With hybrid DFT (HSE06), we obtain for Sc6As4TeS [C2/m] (uniaxially strained by +2% along [001]) a calculated band gap of 0.00 eV. Calculations on Cs2CoH4 [I4/mmm] with hybrid DFT (HSE06) yield a calculated band gap of 2.79 eV. With DD-r2SCANH, we obtain for In2Si2S5O [Cm] (at the lattice parameters of Al2Si2S5O) a calculated band gap of 2.47 eV. With HSE03, we obtain for Mg2ZnS2Te [P3m1] a calculated band gap of 0.00 eV. Calculations on cristobalite-type GeO2 [P4_12_12] (uniaxially strained by -1% along [100]) with WC yield a calculated band gap of 3.56 eV. Experiment gives unstrained GeO2 (rutile, P42/mnm) an optical gap of 5.35 eV (direct-allowed transition). Calculations on CoIrV6 [I4/mmm] with DFT (r2SCAN) yield a calculated band gap of 0.00 eV. With DFT (PBEsol), we obtain for FePd2Ni5 [I4/mmm] a calculated band gap of 0.00 eV. Calculations on Fe2P-type Pd2Ge with DFT (LDA) yield a calculated band gap of 0.00 eV. With DFT (PBEsol), we obtain for AgRu7 [Fmm2] a calculated band gap of 0.00 eV. Calculations on C38H22 [P2_1/c] with HSE06+D3 yield a calculated band gap of 1.94 eV. Calculations on Sb2In2Se3Te3 [R3m] with HSE12 yield a calculated band gap of 0.64 eV. Calculations on SnPt4Zr4GeSi2 [Pm] (uniaxially strained by +2.4% along [001]) with hybrid DFT (HSE06) yield a calculated band gap of 1.40 eV. With HSE12s, we obtain for Zr2I4BrCl [Pm] a calculated band gap of 0.83 eV. With rev-vdW-DF2, we obtain for N [P2_1] (at a pressure of 4 GPa) a calculated band gap of 6.02 eV. When N2 (Pa-3) is measured, the optical gap is 8.5 eV (film, 6 K, VUV absorption). Calculations on Ga2GeN [P6_3/mmc] (at a pressure of 9 GPa) with rSCAN yield a calculated band gap of 0.00 eV. Calculations on P3Cl14Br [I4/m] (-3% [110] uniaxial strain, lateral dimensions fixed) with hybrid DFT (HSE06) yield a calculated band gap of 2.87 eV.